Fe3PdN (Pm-3m) was studied in PET-OMat-S (machine-learned potential) (remark: without LO-TO splitting), where its top zone-centre optical mode equals 567 cm-1.

Rb2BaPtO4 (I-4m2) (same cell size and shape as K2BaPtO4) was studied in GGA-PBEsol (remark: without LO-TO splitting), where its top zone-centre optical mode equals 738 cm-1.

CS2 (carbon disulfide) (Pa-3) was studied in vdW-DF2 (remark: without LO-TO splitting), where its top zone-centre optical mode equals 1467 cm-1. Experimentally, CS2 (Cmce) has a highest zone-centre phonon of 1530 cm⁻¹ (ATR infrared).

Within HSE, Ag4AuSn (C2) (-3.6% uniaxial deformation along [001]) (remark: without LO-TO splitting) is found to have a top zone-centre optical mode of 158 cm-1.

GaAl3As2PSb (Pm) (-1% biaxial strain in the (001) plane) was studied in GFN1-xTB (tight binding) (remark: without LO-TO splitting), where its top zone-centre optical mode equals 415 cm-1.

Mg2Rh3In (Cmmm) (-2.25% uniaxial strain along [100]) was studied in r²SCAN (remark: without LO-TO splitting), where its top zone-centre optical mode equals 320 cm-1.

In2GaP3 (I-4m2) (at 4 GPa) was studied in r²SCAN (remark: without LO-TO splitting), where its top zone-centre optical mode equals 369 cm-1.

Within HSE, ZrPt2Ag (I4/mmm) (remark: without LO-TO splitting) is found to have a top zone-centre optical mode of 201 cm-1.

Li2CaOS (P4/mmm) was studied in LDA (remark: without LO-TO splitting), where its top zone-centre optical mode equals 530 cm-1.

RuRhPtAl3 (Amm2) (+3% biaxial strain in the (001) plane) was studied in GGA-PBEsol (remark: without LO-TO splitting), where its top zone-centre optical mode equals 351 cm-1.

Pt6SiGe (I-42m) was studied in MACE-MPA-0 (machine-learned potential) (remark: without LO-TO splitting), where its top zone-centre optical mode equals 358 cm-1.

LaPdGeP (P4/nmm) was studied in GGA-PBEsol (remark: without LO-TO splitting), where its top zone-centre optical mode equals 386 cm-1.

SrTiF5 (C2/c) (at 6 GPa) was studied in PET-OMat-S (machine-learned potential) (remark: without LO-TO splitting), where its top zone-centre optical mode equals 597 cm-1.

Within r2SCAN+D3(BJ), Al3VO4Cl4 (Fmm2) (same cell size and shape as Sc3VO4Cl4) (remark: without LO-TO splitting) is found to have a top zone-centre optical mode of 607 cm-1.

Within HISS, CaYIr4 (F-43m) (+2% biaxial strain in the (001) plane) (remark: doubtful: the cell isn't fully relaxed; without LO-TO splitting) is found to have a top zone-centre optical mode of 241 cm-1.

MgLaCu2 (Fm-3m) (ε_biax = +2.4% in the (111) plane) was studied in HSE (remark: without LO-TO splitting), where its top zone-centre optical mode equals 226 cm-1.

NaLi3Be2S4 (Cm) (at 2 GPa) was studied in HSE (remark: without LO-TO splitting), where its top zone-centre optical mode equals 626 cm-1.

Within BEEF-vdW, Hg2Zn3Se4Te (R3m) (at 8 GPa) (remark: without LO-TO splitting) is found to have a top zone-centre optical mode of 256 cm-1.

Within LDA, Al4PAs2Sb (Pmm2) (remark: without LO-TO splitting) is found to have a top zone-centre optical mode of 420 cm-1.

chalcopyrite CuAlSe2 (I-42d) was studied in r2SCAN+D3(BJ) (remark: without LO-TO splitting), where its top zone-centre optical mode equals 374 cm-1.

RuCuP (F-43m) was studied in BLYP (remark: without LO-TO splitting), where its top zone-centre optical mode equals 317 cm-1.

MgCu2HfTe4 (I-42m) (biaxially strained by -3% in the (001) plane, cell otherwise fixed) was studied in r²SCAN (remark: without LO-TO splitting), where its top zone-centre optical mode equals 278 cm-1.

Li2SOH2 (Pmn21) was studied in B3LYP (remark: without LO-TO splitting), where its top zone-centre optical mode equals 3754 cm-1.

NbRuIrCo (Pmmm) was studied in HISS (remark: without LO-TO splitting), where its top zone-centre optical mode equals 244 cm-1.